[HSE06 hybrid DFT] tetragonal Pd4GeSi (P4mm): V/N = 15 A^3/atom
[SevenNet-0 (machine-learned potential)] monoclinic Lu2C3N6 (C2/m): V/N = 12 A^3/atom; vs lab value: Lu2C3N6 (R32): volume 15.16 Å³/atom (293 K, diffraction)
[r²SCAN+rVV10] rhombohedral CsClF6 (R-3m), +2% uniaxial strain along [11-20]: V/N = 17 A^3/atom
[MACE-MPA-0 (machine-learned potential)] trigonal B3AlP2Sb2 (P3m1): V/N = 18 A^3/atom
[DFT (PBEsol)] BaPbF6 (R-3): V/N = 15 A^3/atom; vs lab value: BaPbF6 (R-3m): volume 15.08 Å³/atom (diffraction)
[DFT (PBEsol)] rhombohedral CdYAsSe (R3m): V/N = 31 A^3/atom
[HSE06 hybrid DFT] rhombohedral intermetallic La4Zn3Ga (R-3m): V/N = 27 A^3/atom
[DFT (PBEsol)] Cu10InSn (C2/m), -0.8% biaxial strain in the (010) plane: V/N = 13 A^3/atom
[PET-OMat-S (machine-learned potential)] orthorhombic Li4CuPBrCl (Imm2): V/N = 21 A^3/atom
[HSE03] orthorhombic intermetallic ZrTiZn4 (Pmmm): V/N = 16 A^3/atom
[PBEsol+SOC] cubic SbRh3 (Pm-3m), -1.2% biaxial strain in the (001) plane: V/N = 15 A^3/atom
[DFT (PBEsol)] hexagonal intermetallic ZrNi2In (P6_3/mmc): V/N = 16 A^3/atom